Calculated properties

At the the study of a defect (r2SCAN, against HSE06's band edges) level, a Cl interstitial defect in MoBi₆O₁₂ (space group #148) shows a defect's formation energy in mid-gap, under the growth that favours it of 2.81 eV and a mid-gap cost of interstitial Cl from its element of 1.07 eV.

According to hybrid DFT (HSE06), Er₂Si₂O₇ (erbium disilicate) (space group #12) has a volume of 12.8 Å³/atom. When Er2Si2O7 (P21/c) is measured, the volume is 12.69 Å³/atom (diffraction).

At the DFT (PBEsol) level, the (112̄4) facet of InAcCa (space group #194) shows a surface energy of 0.87 J/m2.

According to DFT (r2SCAN), the dilute limit of Sc doping in Mo₄N₃ (space group #44) has a heat of solution of Sc of -2.14 eV, a heat of solution of Sc at saturation of 1.15 eV and a change of volume by one atom of Sc of 2.5 Å³.

According to hybrid DFT (HSE06), NiZnSi₂O₆ (space group #15) (remark: the magnetic order is undecided) has a net magnetic moment of 0.00 μB/atom.

According to DFT (r2SCAN), Cu₂MoHf₃ (space group #65) has a density of 12.17 g/cm³, an energy above competing phases of 54 meV/atom, a cohesive energy of 5.53 eV/atom and a states at Fermi level of 0.73 per eV per atom.

At the r2SCAN+rVV10 level, InSiAs (space group Imm2) shows a volume of 25.1 Å³/atom.

At the DD-r2SCANH with spin-orbit coupling level, Li2SnSe3 (space group Cc) shows a calculated band gap of 2.69 eV.

According to DFT (r2SCAN), SrZnS₂O₆ (space group #14) has a bulk modulus of 25 GPa.

According to DFT (r2SCAN), La3BiO6 (space group Pbca) (no spin) has a density of 6.59 g/cm³ and a cohesive energy of 6.17 eV/atom.

According to r2SCAN+rVV10, Sc2NiAs (space group Amm2) has a net magnetic moment of 0.00 μB/atom.

At the r2SCAN, of the electrons alone, at long wavelengths level, Sr₄LaO₁₀B₃ (space group #8) shows a birefringence of 0.029 and a refractive index of 1.731.